At the PBE level, trigonal Cr4 Hf1 V1 (space group P-3m1) shows a formation energy per atom of 0.0 eV/atom. At the PBE level, hexagonal Hf1 Mo1 S4 (space group P-6m2) (remark: doubtful: it includes the strain energy of another functional's geometry) shows a formation energy per atom of -1.0 eV/atom. According to PBE, Rb4PtPdF12 (space group R-3m) has a formation energy per atom of -2.2 eV/atom. At the r²SCAN level, Pb3ZrPtO7 (space group I4mm) (remark: doubtful: it includes the strain energy of another functional's geometry) shows a formation energy per atom of -1.6 eV/atom. At the PBEsol level, hexagonal Cl1 Cs4 P1 (space group P-6m2) shows a formation energy per atom of -0.7 eV/atom. At the PBE level, monoclinic Co2 Ge4 Pd1 Pt1 (space group Pm) shows a formation energy per atom of -0.3 eV/atom. According to PBEsol, orthorhombic ordered Zr₀.₁₂₅Ti₀.₈₇₅Si (space group Pmmm) has a formation energy per atom of -0.6 eV/atom. Measurements on SrPbO3 (Pnma) find a formation enthalpy of -949.4 kJ/mol (powder, 298.15 K, isoperibol solution calorimetry in 6M HCl). According to RPBE+D3, cubic SrPbO₃ (strontium plumbate) (space group Pm-3m) (remark: doubtful: it includes the strain energy of another functional's geometry) has a formation energy per atom of -1.5 eV/atom. According to MACE-MPA-0 (machine-learned potential), Zr3TiS8 (space group I-42m) has a formation energy per atom of -1.2 eV/atom. According to LDA, orthorhombic Ag1 Al1 H8 Tl4 (space group Cmmm) has a formation energy per atom of 0.3 eV/atom. At the PBEsol level, hexagonal Fe1 Hf6 S1 Te1 (space group P-6) shows a formation energy per atom of -0.6 eV/atom. According to PBEsol, TlAlF4 (space group I4/mcm) has a formation energy per atom of -3.0 eV/atom. According to PBE+U, trigonal Cu3 Fe2 O6 V1 (space group P-3m1) has a formation energy per atom of -1.5 eV/atom. At the revTPSS level, trigonal C1 N2 V1 Zr2 (space group P-3m1) (remark: doubtful) shows a formation energy per atom of -1.3 eV/atom. Experimentally, Ta2O5 (β) has a formation enthalpy of -489 kcal/mol, or -3.029 eV/atom (powder, 298.15 K, combustion bomb calorimetry). According to LDA, monoclinic Ta₂O₅ (tantalum pentoxide) (space group C2/m) (remark: doubtful: it includes the strain energy of another functional's geometry) has a formation energy per atom of -3.0 eV/atom. According to PBEsol, IrRu3Si4 (space group Pm) has a formation energy per atom of -0.7 eV/atom.